Computed values

C₄H₁₂Si (space group Pnma, no. 62), at 4 GPa | rVV10 | calculated band-gap energy: 6.25 eV
CaAu4In2 (space group I4/mmm) | r²SCAN | cell volume per atom: 20.8 Å^3/atom
B2 Hf3 N1 (space group P3̄m1, no. 164), -1.2% uniaxial strain along [0001] | HSE06 | cell volume per atom: 13.1 Å^3/atom
NbSe2 (space group P63/mmc) | r²SCAN+D3(BJ) | density of states within about 0.4 eV of the Fermi energy: 0.600 states/eV per atom
Ge6 Si1 Sn5 (space group P3m1, no. 156) | MS-B86bl (remark: doubtful: it includes the strain energy of another functional's geometry) | enthalpy of formation: 0.08 eV/atom
Al1 Ni4 Zn1 Zr2 (space group P3̄m1, no. 164) | r²SCAN | second-order elastic constant C33: 241.5 GPa | second-order elastic constant C44: 55.43 GPa | Poisson's ratio νH in the Hill approximation: 0.335 | aggregate compressional wave velocity VP: 5.677 km s⁻¹ | polycrystalline shear wave velocity: 2.826 km s⁻¹ | Debye temperature from elastic wave velocities: 388.4 K
C₃H₉ClSi (space group P2₁/m, no. 11) | rVV10 | cell volume per atom: 10.7 Å^3/atom; vs observed: volume 11.72 Å³/atom (157 K, diffraction)
Fe2 Np1 (space group Fd3̄m, no. 227) | r²SCAN (remark: doubtful: the run may have ended in a false, metastable or unconverged electronic or spin state) | magnetic moment per atom: 2.07 μB per atom; vs observed: saturation moment per atom 0.867 μB (cubic Laves phase (MgCu2 type), magnetization)
Al1 Cu1 S1 Te1 (space group I2₁2₁2₁, no. 24) | r²SCAN | directionally averaged hole effective mass (harmonic mean): 0.393 mₑ
Ni1 Pt2 Ru3 (space group R3m, no. 160), on the lattice of Pt2NiAl3 | PBEsol | density of states within about 0.2 eV of the Fermi energy: 1.205 states/eV per atom
Al1 Co2 Cu4 (space group R3m, no. 160) | PBEsol | enthalpy of formation: 0.01 eV/atom
C1 Se2 Ta1 V1 (space group P3m1, no. 156) | LDA (VWN) | density of states within about 0.2 eV of the Fermi energy: 0.233 states/eV per atom
Cu7 Pt5 (space group Cmmm, no. 65) | PBEsol | softest optical mode frequency at q = 0 (negative if unstable): 50.89 cm-1
Cu4 Ge1 (space group P4/nbm, no. 125) | r²SCAN (remark: doubtful) | density of states within about 0.2 eV of the Fermi energy: 0.243 states/eV per atom
B4 Mn2 W1 (space group Immm, no. 71), +3% biaxial strain in the (010) plane | PBEsol+DMFT | maximum PM-phase persistent d-shell moment: 1.423 μB | largest instantaneous d-shell magnetic moment: 2.300 μB
Ag1 Mn1 Se4 Ti1 (space group C2/m, no. 12), on the lattice of AgMnTiS4 | HSE06 | density of states within about 0.4 eV of the Fermi energy: 0.252 states/eV per atom | maximum spin magnetic moment on a single atom: 3.639 μB
Mn3 Ta1 Zr2 (space group P4/mmm, no. 123) | LDA | magnetic moment per atom: 0.00 μB per atom
Co1 Si1 Ta1 (space group Pnma, no. 62) | LAK | density of states within about 0.4 eV of the Fermi energy: 0.354 states/eV per atom
D019 WCo3 (space group P63/mmc), +2.4% biaxial strain in the (0001) plane, other dimensions held | r²SCAN | density of states within about 0.2 eV of the Fermi energy: 0.553 states/eV per atom | spin polarization near the Fermi level: 21.72 % | maximum spin magnetic moment on a single atom: 0.807 μB
Fr9Bi2Sb (space group Immm), -0.75% biaxial strain in the (010) plane | PBEsol | calculated band-gap energy: 0.00 eV
CaBePH (space group P3m1) | RPA@r²SCAN | enthalpy of formation: -0.87 eV/atom
AlIn3S4 (space group Pm) | HSE06 | calculated band-gap energy: 2.08 eV
C₄H₁₆Cl₄FeN₂ (space group P2₁/c, no. 14), at 1.5 GPa | HISS | maximum spin magnetic moment on a single atom: 3.586 μB
Ca2HgO3 (space group Immm) | r²SCAN | cell volume per atom: 13.9 Å^3/atom
ordered Hg₀.₂₅Zn₀.₇₅S₀.₂₅Te₀.₇₅ (space group R3m, no. 160), +1.5% biaxial strain in the (0001) plane, other dimensions held | PET-MAD-S 1.6 (machine-learned potential) | strain energy: 4.087 meV atom⁻¹ | mean in-plane stress σ∥ (positive = tensile): 1.508 GPa
SnGe4Pb7 (space group P3m1) | r²SCAN | density of states within about 0.4 eV of the Fermi energy: 0.521 states/eV per atom
Be1 Hg3 S4 (space group P4̄3m, no. 215) | PET-MAD-S 1.6 (machine-learned potential) | bulk modulus: 64 GPa
urea phase IV (CH₄N₂O), at 0.5 GPa | r²SCAN+D3(BJ) | calculated band-gap energy: 6.11 eV
Al3 Pt2 (space group P3̄m1, no. 164) | HSE06 | density of states within about 0.2 eV of the Fermi energy: 0.148 states/eV per atom
Al1 Hf2 K1 O6 (space group Amm2, no. 38) | PBEsol | directionally averaged hole effective mass (harmonic mean): 1.859 mₑ
Au7 Co1 Si2 (space group I4/mmm, no. 139) | LAK | maximum spin magnetic moment on a single atom: 2.070 μB
chromium gallium carbide MAX phase | MS1 | cell volume per atom: 10.9 Å^3/atom